Computed values

## CdCl2 [R-3m], atomically thin sheet, 5 layers
HSE06@PBE results
calculated E_gap: 4.9 eV
observed: bulk CdCl2 (R-3m): band gap = 6.4 eV (single crystal, near-normal-incidence reflectance)

## SnSi3O8 [Cmmm], substitutional arsenic impurity at the oxygen site (next to 3 Si), 1 in 32
PBE0@PBE results
remark: doubtful
calculated maximum bandgap in the neighbourhood of the Fermi energy: 2.725 eV

## LiAuSn [P63/mmc], (10-10) surface, 12.3 Å film
GGA-PBE results
surface formation energy: 0.9 J m⁻²

## BN [P-6m2], atomically thin sheet, 4 layers
rev-vdW-DF2 results
cleaving energy: 0.4 J m⁻²